Calculated properties

Within DFT-PBEsol, the tantalum germanide TaGe (space group F-43m, no. 216) is found to have a DOS near EF (about ±0.2 eV) of 0.798 states/eV per atom, an average Fermi velocity of 3.967 10⁵ m/s, a C11 of 99.39 GPa, a C12 of 89.55 GPa and a C44 of -15.94 GPa. Within DFT-PBE, intermetallic CoNi2Cu2 (space group R3m, no. 160) (-1.5% biaxial strain parallel to (0001), zero out-of-plane strain) is found to have a total magnetic moment per atom of 0.45 μ_B/atom. Within DFT-r2SCAN, CuPt-ordered Ga0.5Al0.5As (space group R3m, no. 160) (uniaxial strain ∥ [0001]: +1.5%) is found to have a softest optical mode frequency at q = 0 (negative if unstable) of 72.03 cm^-1. In2GaP2Sb (space group P3m1, no. 156) was studied in PET-MAD-S 1.6 (machine-learned potential), where its softest optical mode frequency at q = 0 (negative if unstable) equals 46.39 cm^-1. the yttrium scandium aluminum oxide YScAl2O6 (space group P-3m1, no. 164) (+2.4% biaxial strain parallel to (10-10), zero out-of-plane strain) was studied in DFT-r2SCAN, where its average distance from each atom to its closest neighbor equals 1.950 Å, its minimum first-shell coordination distance d_min of Y equals 2.250 Å and its maximum distance from Y to its first-shell neighbors equals 2.262 Å. Within DFT-PBE, ScInBN3 (space group P-3m1, no. 164) (remark: without LO-TO splitting) is found to have a highest optical phonon frequency at Γ of 720 cm^-1. the hafnium vanadium nitride Hf2VN3 (space group P2_1/m, no. 11) was studied in DFT-PBEsol, where its calculated density equals 11.86 g cm⁻³, its average distance from each atom to its closest neighbor equals 2.153 Å, its lattice parameter a equals 5.336 Å, its b-axis length equals 3.109 Å, its c equals 7.599 Å and its conventional unit cell angle β equals 90.86 °. Within PBE+D3(BJ), tetradymite-type Sb2SeTe2 (+1.5% shear, axes [11-20] and [0001]) is found to have a strain energy Es of 0.656 meV/atom and a shear stress component of 0.472 GPa. Within revPBE, the sodium niobium sulfide NaNbS2 (space group P6_3/mmc, no. 194) (ε_biax = -2.25% in the (0001) plane) (remark: without LO-TO splitting) is found to have a highest optical phonon frequency at Γ of 414 cm^-1. Ag2TaNbO6 (space group Amm2) was studied in DFT (LDA), where its CBM effective mass equals 0.85 m₀. Within PBE+D3(BJ), the cobalt nickel oxide CoNiO4 (space group R-3m, no. 166) is found to have a lattice parameter a of 2.811 Å, a c of 26.70 Å, a calculated density of 4.951 g cm⁻³, an average distance from each atom to its closest neighbor of 1.875 Å, a minimum first-shell coordination distance d_min of Co of 1.872 Å and a maximum distance from Co to its first-shell neighbors of 1.872 Å. Within rSCAN, AlB3As4 (space group P-43m) (-3% biaxial strain in the (001) plane) is found to have a hole conductivity effective mass (directional harmonic mean) of 0.214 m₀. intermetallic FeCo2Ni (space group Cmmm, no. 65) was studied in EAM (force field), where its K0 equals 162 GPa. intermetallic Co4NiAl5 (space group P4/m, no. 83) (ε_biax = -1.2% in the (001) plane) was studied in DFT-PBEsol, where its calculated band gap equals 0.00 eV. Within TASK, tausonite (SrTiO3) (P = 1.5 GPa) (remark: doubtful) is found to have a hole conductivity effective mass (directional harmonic mean) of 1.179 m₀. InGa3Se2S2 (space group P3m1, no. 156) (ε_biax = +1% in the (0001) plane) was studied in PBE+D3(BJ), where its εzz (z normal to the (0001) plane) equals -0.588 %. Within DFT-PBE, the yttrium vanadium selenide YVSe4 (space group Cmc2_1, no. 36) (P = 1.5 GPa) is found to have a lattice parameter a of 4.702 Å, a b-axis length of 18.33 Å, a c of 6.491 Å, a calculated density of 5.412 g cm⁻³, an average distance from each atom to its closest neighbor of 2.523 Å and a mean V-site bond distance (CN = 6) of 2.468 Å. the lanthanum chromium oxide LaCrO3 (space group Pnma, no. 62) was studied in SevenNet-l3i5 (machine-learned potential) (remark: not the ground state), where its volume equals 12.3 Å³/atom. When it is measured, the volume is 11.77 Å³/atom (diffraction). Within DFT-PBEsol, the scandium gallium aluminum nitride Sc2GaAlN4 (space group P3m1, no. 156) (ε_biax = -1% in the (0001) plane) is found to have a volume of 12.4 Å³/atom. Within SevenNet-l3i5 (machine-learned potential), the yttrium scandium indium nitride YSc2InN4 (space group I-4m2, no. 119) (remark: without LO-TO splitting) is found to have a highest optical phonon frequency at Γ of 503 cm^-1. tetragonal KNbO3 (uniaxial strain ∥ [110]: -2.25%) was studied in DFT-PBEsol, where its softest optical mode frequency at q = 0 (negative if unstable) equals -29.59 cm^-1, its ε∞ (isotropic average) equals 5.615 and its orientationally averaged refractive index in the long-wavelength limit equals 2.370. Measurements on unstrained KNbO3 (Amm2) find an electronic permittivity of 4.5 (single crystal, at 1060 nm, square of refractive index at 1.06 um) and a refractive index of 2.33 (at 633 nm). Within GFN1-xTB (tight binding), ordered Ge0.25Si0.75 (space group Cm, no. 8) (uniaxial strain ∥ [001]: -1%) (remark: doubtful: the gap is so narrow that the bands may be inverted) is found to have a hole conductivity effective mass (directional harmonic mean) of 0.409 m₀. the zirconium nickel phosphide ZrNiP (space group P-62m, no. 189) was studied in DFT-PBE, where its formation energy from the elements equals -1.08 eV per atom. CrGeO3 (space group R-3, no. 148) was studied in DFT-PBEsol (remark: doubtful: it relaxed to a cell whose proportions differ from the given one's by over 8%), where its DOS near EF (about ±0.2 eV) equals 0.799 states/eV per atom and its largest single-site spin moment (m_max) equals 1.879 Bohr magnetons.